Simulation summary

Experiment gives CrO2 (P42/mnm) a volume of 9.50 Å³/atom (diffraction). GGA-PBEsol predicts that rutile-type CrO2 has a cell volume per atom of 9.3 Å³/atom.